Simulation summary

r2SCAN+D4 run on lanthanum oxide (La₂O₃) in P3̄m1, no. 164, -2.4% biaxial strain parallel to (101̄0) (remark: without LO-TO splitting) finished: maximum zone-center phonon frequency (no LO-TO splitting) = 456 1/cm [lab value: unstrained La2O3 (P-3m1): highest zone-centre phonon 408 cm⁻¹ (single crystal, Raman spectroscopy)]
PBE+D4 run on NaGaOTe in R3m, no. 160, under 2 GPa (remark: doubtful) finished: Fermi velocity averaged over the Fermi surface = 4.671 10⁵ m/s
DFT-PBEsol run on Ge3Si3N8 in P3 finished: electron effective mass m* = 0.39 m_e
PBE0+D4 run on CuGaCl₄ in P2/m, no. 10, in the unit cell of CuAlCl₄ finished: theoretical band gap Eg = 3.01 eV
DFT-PBE run on CoCuAl5 in Cm finished: volume per atom = 14.3 Å^3/atom
PET-OMat-S (machine-learned potential) run on Ga2TeSe, sheet, +0.5% biaxial strain in its plane finished: lowest optical phonon frequency at Γ (imaginary shown as negative) = 46.83 1/cm
LAK run on ScTaO4 in P-4m2 (remark: doubtful) finished: electron effective mass m* = 0.78 m_e
DFT-r2SCAN run on Si₈Ge₇C in F4̄3m, no. 216 finished: theoretical band gap Eg = 0.00 eV
DFT (LDA) run on GaAl2N3 in Immm finished: volume per atom = 8.5 Å^3/atom
DFT-PBEsol run on cubic perovskite potassium niobate, +2.25% biaxial strain in (001), no Poisson relaxation finished: energy difference ΔE with respect to the unstrained lattice = 17.57 meV/atom, avg. in-plane stress (+ = tension) = 9.693 GPa
DFT (LDA) run on GeSe in P63/mmc finished: average DOS within approximately ±0.2 eV of the Fermi level = 0.167 states/eV per atom, Fermi velocity averaged over the Fermi surface = 7.181 10⁵ m/s, relative energy vs. the Pnma polymorph = 55.62 meV/atom, Hill shear modulus = 33.11 GPa, Hill-averaged Young's modulus = 84.95 GPa, isotropic Poisson ratio (VRH) = 0.283
DFT-PBE run on ZrNiGe2Si2 in C2 finished: average DOS within approximately ±0.2 eV of the Fermi level = 0.563 states/eV per atom
DFT-PBE run on BaZrPb2O7 in Imma (remark: doubtful: it includes the strain energy of another functional's geometry) finished: formation enthalpy = -1.81 eV atom⁻¹
PBE+D3(BJ) run on SrPbF₄ in P4/nmm, no. 129 finished: formation enthalpy = -3.08 eV atom⁻¹
DFT-HSE06 run on In₃GaTe₂Se₂ in F222, no. 22, +2% strain along [001], no Poisson relaxation finished: theoretical minimum vertical band gap = 0.466 eV
DFT-PBEsol run on ScCoO₃ in R3̄c, no. 167 finished: directional harmonic mean hole mass ⟨1/mh*⟩⁻¹ = 1.821 m_e